First-principles data

rhombohedral Ba₃W₂O₉ (#167), Pb substitutional on Ba (Pb_Ba), substituted fraction x = 1/6 by DFT-PBE (remark: doubtful: it includes the strain energy of another functional's geometry) => energy of substitution 4.39 eV
orthorhombic ZrPtGe₂(010) surface (#31), 6.2 Å thick by DFT-PBEsol => DOS within ~0.2 eV of EF 0.587 states/eV per atom
tetragonal MnFe₂Co (#99) by DFT-PBEsol => E_form 0.03 eV atom⁻¹
monoclinic Pd₃Pt₂NiGe₃ (#6) by DFT-PBEsol => E_form -0.49 eV atom⁻¹
monoclinic TaNbC (#10), neutral C self-interstitial (Cᵢ), 24-atom simulation cell, with respect to the elemental phases by PET-OMat-S (machine-learned potential) => E_form -0.42 eV
trigonal ZrSeTe (#156) by PBE+D3(BJ) => lattice constant a 3.801 Å, lattice constant c 6.345 Å, crystal density 6.229 g/cm3, average nearest-neighbor distance 2.750 Å, mean interlayer spacing ⟨d⟩ 6.345 Å
tetragonal SnSi₂(100) surface (#119), 8.2 Å layer with hydrogen surface passivation by PBE0@PBE => conduction band minimum below the vacuum level 3.04 eV
trigonal Ga₃AlAs₃Sb (#156) by DFT-PBE (remark: doubtful) => elastic stiffness c44 28.04 GPa, Poisson's ratio (Hill) 0.295, hardness (Vickers, empirical estimate) 4.151 GPa, longitudinal wave speed cL in a polycrystal 4.453 km s⁻¹, polycrystalline transverse sound velocity 2.401 km s⁻¹, elastic Debye temperature θD 271.6 K
hexagonal SrGa₂ (#191), Ta substitutional on Sr (Ta_Sr), substituted fraction x = 1/8 by DFT-PBE => DOS within ~0.4 eV of EF 0.437 states/eV per atom
TaMoS2Se2 (P3m1), neutral S vacancy (next to 3 Ta), 24-atom cell, from the pure elements by PBE+D3(BJ) => E_form 3.38 eV
2H-GaSb(10-10) surface, 3.7 Å thick by hybrid DFT (HSE06) => VBM depth below vacuum 5.38 eV [observed: GaSb (F-43m): ionisation energy = 4.76 eV]
Sc2InAlO6 (R3), Hf substituting for Sc (site 1 of 2), 1 in 8 by DFT-PBE (remark: doubtful) => net spin magnetic moment per cell 0.481 μB, maximum site-projected spin moment 0.113 μB
rhombohedral MnBiInTe₄ (#160), atomically thin sheet, 1 layer thick by PBE+D3(BJ) => DOS within ~0.2 eV of EF 0.262 states/eV per atom, spin polarization near the Fermi level 28.50 %, maximum site-projected spin moment 4.118 μB
B₆P₅N, atomically thin sheet by MACE-MPA-0+D3(BJ) (machine-learned potential) (remark: doubtful: the cell and its end members may not have kept one structure) => alloy formation energy referenced to the corresponding BN and BP sheets 200.5 meV/atom
orthorhombic Ta₃Nb₄W (#47) by PET-OMat-S (machine-learned potential) => polycrystalline transverse sound velocity 1.386 km s⁻¹, elastic Debye temperature θD 179.3 K
orthorhombic Zr₂GaSb(010) surface (#38), 3.9 Å thick by DFT-PBEsol => surface energy σ 1.80 J m⁻²
tetragonal ZrTiO₄(100) surface (#119), 5.9 Å thick by hybrid DFT (HSE06) => calculated band gap Eg 4.10 eV [observed: bulk ZrTiO4 (alloy, Pbcn): band gap = 3.65 eV (diffuse reflectance at room temperature)]
trigonal CdPb₂Cl₆ (#162) by DFT (LDA) => V/N 26.6 Å^3/atom
wurtzite SnC (P63mc), (11-20) surface, 3.5 Å film, hydrogen-capped by DFT-PBEsol => surface energy referenced to the bulk and molecular H₂ -0.325 J m⁻²
orthorhombic V₂Cl(001) surface (#21), 5.7 Å thick by DFT (LDA) => DOS within ~0.2 eV of EF 2.430 states/eV per atom
orthorhombic InGaAlAs₃ (#44) by DFT (LDA) (remark: doubtful: it includes the strain energy of another functional's geometry) => E_form -0.33 eV atom⁻¹
hafnon (HfSiO₄), neutral vacancy on the Hf sublattice (V_Hf), supercell size: 36 atoms by r2SCAN+D3(BJ) => net spin magnetic moment per cell 4 μB, maximum site-projected spin moment 0.420 μB
WMo3Se8 (P-6m2), neutral Se vacancy (site 3 of 4), 36-atom cell by PBE+D3(BJ) => calculated largest gap near EF 0.276 eV, calculated energy separation between the highest filled and lowest empty states 0.276 eV
rhombohedral GaAlPSb (#160) by DFT-PBE => Hill shear modulus 36.98 GPa, VRH Young's modulus 92.17 GPa, elastic stiffness c11 116.4 GPa, elastic stiffness c12 35.45 GPa, elastic stiffness c13 28.66 GPa
tetragonal InBi(100) surface (#129), 14.7 Å thick by DFT-PBEsol => average nearest-neighbor distance 3.077 Å, geometric slab thickness excluding atomic radii 12.01 Å, minimum interatomic distance 3.040 Å
orthorhombic Ga₄AlAs₅ (#44) by optB88-vdW (remark: doubtful: the gap is so narrow that the bands may be inverted) => reciprocal of the direction-averaged inverse hole effective mass 0.049 m₀
L10 NiFe (#123) by WC => DOS within ~0.2 eV of EF 0.631 states/eV per atom, mean carrier speed at the Fermi energy 4.495 10⁵ m/s, spin polarization near the Fermi level -24.55 %, maximum site-projected spin moment 2.518 μB [observed: Fe0.5Ni0.5 (alloy, Fm-3m): ordered moment = 2.54 μB (single crystal, for Fe, 300 K, disordered, neutron scattering)]
Hf3ZrSe8 (C2/m), sheet, 1 layer by PBE0@PBE => VBM depth below vacuum 6.37 eV
AgCu2Sn (Cmcm) by DFT-PBE (remark: doubtful) => DOS within ~0.2 eV of EF 0.276 states/eV per atom
monoclinic LiNbO₃(001) surface (#15), 4.9 Å thick by HSEsol => calculated Eg (direct) 4.611 eV [observed: bulk LiNbO3 (R3c): smallest direct gap = 3.9 eV (single crystal, 298 K, direct transition)]
monoclinic Mn₂SiGe(100) surface (#4), 13.8 Å thick by DFT (r2SCAN) => calculated band gap Eg 0.00 eV
C40 NbSi₂(0001) surface, 10.9 Å thick by PET-OMAD-S (machine-learned potential) => surface energy σ 2.13 J m⁻²